* Mg2ZnS3 (space group P-3m1): TASK calculated min. direct gap 3.765 eV
* CuInW2O8 (space group C2/c): PBEsol calculated min. direct gap 0.709 eV
* tetragonal Cs2MgH2F2 (space group I4/mmm), under uniaxial strain of -3% in the [001] direction: HSE06@PBE calculated min. direct gap 5.062 eV
* CdZn3S4 (space group P-43m): PBEsol calculated min. direct gap 1.717 eV; vs experimental value: Cd0.25Zn0.75S (alloy, P63mc): band gap 3.2 eV (film, optical absorption)